Simulation summary

formula  symmetry  case  functional  result  measured
Fe-Pt-Ni compound FePtNi₂  Pmma, no. 51  +1.5% (100) biaxial strain  PBEsol  cell parameter a 5.182 Å; b-axis lattice constant 3.596 Å; unit-cell parameter c 5.238 Å; ρ 12.53 g/cm3; average nearest-neighbor distance 2.490 Å; shortest Pt nearest-neighbour distance 2.591 Å  -
CsTi₃VO₉ (cesium titanium vanadium oxide)  Pmn2₁, no. 31  -  PBE+U  cell parameter a 3.813 Å; b-axis lattice constant 6.425 Å; unit-cell parameter c 14.98 Å  -
Re1 S1 Se1  P6₃mc, no. 186  at 3 gigapascals  PBE+D3(BJ)  cell parameter a 3.095 Å; unit-cell parameter c 12.31 Å; ρ 9.667 g/cm3; average nearest-neighbor distance 2.432 Å; shortest Se nearest-neighbour distance 2.570 Å; maximum distance from Se to its first-shell neighbors 2.570 Å  -
TaNbP₂ (tantalum niobium phosphide)  Imm2, no. 44  +1.2% (010) biaxial strain  PBE  cell parameter a 3.373 Å; b-axis lattice constant 3.314 Å; unit-cell parameter c 11.56 Å; ρ 8.630 g/cm3; average nearest-neighbor distance 2.549 Å; shortest Ta nearest-neighbour distance 2.544 Å  -
Ti₄CrMoN₆ (titanium chromium molybdenum nitride)  C2/m, no. 12  +2.4% strain applied along the [100] axis  PBEsol  cell parameter a 5.266 Å; b-axis lattice constant 8.850 Å; unit-cell parameter c 5.108 Å; ρ 6.280 g/cm3; average nearest-neighbor distance 2.076 Å; shortest Mo nearest-neighbour distance 2.142 Å  -
simple cubic Sb  -  -  PBE  cell parameter a 3.103 Å; ρ 6.765 g/cm3; average nearest-neighbor distance 3.103 Å  a = 3.16 Å (diffraction); Sb (rhombic): density 6.62 g/cm³
AlGa₅P₆ (aluminum gallium phosphide)  Cm, no. 8  -  PBE  cell parameter a 6.742 Å; b-axis lattice constant 11.68 Å; unit-cell parameter c 6.742 Å; ρ 3.726 g/cm3; average nearest-neighbor distance 2.382 Å; cell angle beta (conventional cell) 109.5 deg  -
In₂AlSb₃ (indium aluminum antimonide)  I4̄m2, no. 119  +1% (001) biaxial strain  r²SCAN  cell parameter a 4.592 Å; unit-cell parameter c 19.07 Å; ρ 5.134 g/cm3; average nearest-neighbor distance 2.772 Å; shortest Al nearest-neighbour distance 2.717 Å; maximum distance from Al to its first-shell neighbors 2.717 Å  -
AlNbN2Br2  Pm  +1% biaxial strain in the (100) plane  PBE+D3(BJ)  cell parameter a 5.611 Å; b-axis lattice constant 3.293 Å; unit-cell parameter c 5.720 Å; ρ 4.855 g/cm3; average nearest-neighbor distance 2.198 Å; shortest N nearest-neighbour distance 1.921 Å  -
K3NiVO4  Cmcm  -  PBE+U  cell parameter a 6.239 Å; b-axis lattice constant 9.470 Å; unit-cell parameter c 10.82 Å  -
ErTlSe₂ (erbium thallium selenide)  R3̄m, no. 166  -  PBEsol  cell parameter a 4.121 Å; unit-cell parameter c 22.30 Å; ρ 8.045 g/cm3; average nearest-neighbor distance 2.935 Å  a = 4.17, c = 23.2 Å (α-NaFeO2 type); ErTlSe2 (monoclinic): density 7.56 g/cm³ (X-ray)
RuNiSi₄ (ruthenium nickel silicide)  P4/mmm, no. 123  +3% (110) biaxial strain  PBE  cell parameter a 3.870 Å; unit-cell parameter c 5.846 Å; ρ 5.174 g/cm3; average nearest-neighbor distance 2.395 Å; shortest Si nearest-neighbour distance 2.379 Å; maximum distance from Si to its first-shell neighbors 3.077 Å  -
S1 Se1 Sn1  P3m1, no. 156  -  PBE+D3(BJ)  cell parameter a 3.754 Å; unit-cell parameter c 17.72 Å; ρ 5.293 g/cm3; average nearest-neighbor distance 2.651 Å; shortest S nearest-neighbour distance 2.605 Å; maximum distance from S to its first-shell neighbors 2.611 Å  -
Pt-Cu compound PtCu₆  R3̄m, no. 166  -  r²SCAN  cell parameter a 2.616 Å; unit-cell parameter c 43.49 Å; ρ 11.14 g/cm3; average nearest-neighbor distance 2.528 Å; shortest Pt nearest-neighbour distance 2.616 Å; maximum distance from Pt to its first-shell neighbors 2.679 Å  -
HfRu₂IrO₈ (hafnium ruthenium iridium oxide)  C2/m, no. 12  -1.2% strain applied along the [100] axis  PBE  cell parameter a 9.163 Å; b-axis lattice constant 6.295 Å; unit-cell parameter c 4.693 Å; ρ 8.599 g/cm3; average nearest-neighbor distance 1.985 Å; shortest Ir nearest-neighbour distance 2.006 Å  -
FeReO3F2  Cmcm  -  PBE+U  cell parameter a 3.748 Å; b-axis lattice constant 10.23 Å; unit-cell parameter c 9.846 Å  -
Mn-Fe-Pt compound MnFePt₂  I4̄m2, no. 119  -  PBE  cell parameter a 3.780 Å; unit-cell parameter c 8.052 Å; ρ 14.46 g/cm3; average nearest-neighbor distance 2.673 Å  -
Fe-Co-Ni compound Fe₂CoNi  P4/mmm, no. 123  -  PBEsol  cell parameter a 2.875 Å; unit-cell parameter c 5.307 Å; ρ 8.681 g/cm3; average nearest-neighbor distance 2.426 Å; shortest Co nearest-neighbour distance 2.425 Å; maximum distance from Co to its first-shell neighbors 2.875 Å  -
MoSi2-type AlAu₂  -  -  PBEsol  cell parameter a 3.327 Å; ρ 14.30 g/cm3; average nearest-neighbor distance 2.728 Å  -
PbCdTe₂ (lead cadmium telluride)  R3̄m, no. 166  +0.75% (0001) biaxial strain  PBEsol  cell parameter a 4.438 Å; unit-cell parameter c 21.30 Å; ρ 7.882 g/cm3; average nearest-neighbor distance 3.075 Å; shortest Cd nearest-neighbour distance 3.030 Å; maximum distance from Cd to its first-shell neighbors 3.030 Å  -
PtSbF  P3m1  at 2 GPa  rev-vdW-DF2  cell parameter a 3.710 Å; unit-cell parameter c 4.514 Å; ρ 10.36 g/cm3; average nearest-neighbor distance 2.532 Å; ⟨d_NN⟩ (Sb site, 3-fold coordination) 2.600 Å  -
Ta₂WMoC₄ (tantalum tungsten molybdenum carbide)  Amm2, no. 38  +1.5% (010) biaxial strain  r²SCAN  cell parameter a 3.016 Å; b-axis lattice constant 5.674 Å; unit-cell parameter c 10.47 Å; ρ 12.78 g/cm3; average nearest-neighbor distance 2.212 Å; shortest C nearest-neighbour distance 2.199 Å  -
GeSi3O8  P-4m2  at 6 GPa  PBE  cell parameter a 5.285 Å; unit-cell parameter c 7.519 Å; ρ 2.253 g/cm3; average nearest-neighbor distance 1.603 Å; shortest Ge nearest-neighbour distance 1.698 Å; maximum distance from Ge to its first-shell neighbors 1.698 Å  -
YScSb4  Amm2  -1.2% biaxial strain in the (100) plane  PBE  cell parameter a 4.468 Å; b-axis lattice constant 4.262 Å; unit-cell parameter c 16.31 Å; ρ 6.639 g/cm3; average nearest-neighbor distance 3.122 Å; shortest Sc nearest-neighbour distance 3.128 Å  -
BaCdF₄ (barium cadmium fluoride)  R3̄m, no. 166  -  PBEsol  cell parameter a 4.130 Å; unit-cell parameter c 19.73 Å; ρ 5.568 g/cm3; average nearest-neighbor distance 2.388 Å  -
Cs₂RbInF₆ (cesium rubidium indium fluoride)  Fm3̄m, no. 225  -1.5% strain applied along the [111] axis  PBEsol  cell parameter a 9.428 Å; ρ 4.599 g/cm3; average nearest-neighbor distance 2.374 Å; shortest Rb nearest-neighbour distance 2.632 Å; maximum distance from Rb to its first-shell neighbors 2.632 Å; avg. transverse strain ε_T 0.636 %  -
YTi₂Ga₂Sb (yttrium titanium gallium antimonide)  P4mm, no. 99  at 2 gigapascals  PBE  cell parameter a 4.085 Å; unit-cell parameter c 7.342 Å; ρ 6.044 g/cm3; average nearest-neighbor distance 2.757 Å; ⟨d_NN⟩ (Y site, 5-fold coordination) 3.003 Å  -
WMoO₆ (tungsten molybdenum oxide)  Cmmm, no. 65  at 10 gigapascals  r²SCAN  cell parameter a 7.258 Å; b-axis lattice constant 12.57 Å; unit-cell parameter c 7.500 Å; ρ 5.470 g/cm3; average nearest-neighbor distance 1.874 Å; shortest O nearest-neighbour distance 1.869 Å  -
Pb₃MnNb₂O₉ (lead manganese niobium oxide)  Cm, no. 8  -  PBE+U  cell parameter a 5.758 Å; b-axis lattice constant 17.40 Å; unit-cell parameter c 4.432 Å; cell angle beta (conventional cell) 90.50 deg  -
matlockite (PbFCl)  P4/nmm, no. 129  -1.5% (001) biaxial strain  PBEsol  cell parameter a 4.000 Å; unit-cell parameter c 7.329 Å; ρ 7.409 g/cm3; average nearest-neighbor distance 2.683 Å; shortest Cl nearest-neighbour distance 3.028 Å; maximum distance from Cl to its first-shell neighbors 3.544 Å  unstrained PbFCl (matlockite, P4/nmm): density 7.05 g/cm³; unstrained PbFCl (matlockite, P4/nmm): a = 4.106, c = 7.23 Å (299 K, X-ray diffraction)
PtCoO₂ (platinum cobalt oxide)  R3̄m, no. 166  -  PBEsol  cell parameter a 2.807 Å; unit-cell parameter c 17.71 Å; ρ 11.79 g/cm3; average nearest-neighbor distance 1.911 Å; shortest Pt nearest-neighbour distance 1.987 Å; maximum distance from Pt to its first-shell neighbors 1.987 Å  a = 2.82, c = 17.8 Å (delafossite)
In₂Al₃As₅ (indium aluminum arsenide)  R3m, no. 160  +3% (0001) biaxial strain  LDA  cell parameter a 4.218 Å; unit-cell parameter c 49.40 Å; ρ 4.485 g/cm3; average nearest-neighbor distance 2.498 Å; shortest Al nearest-neighbour distance 2.432 Å; maximum distance from Al to its first-shell neighbors 2.538 Å  -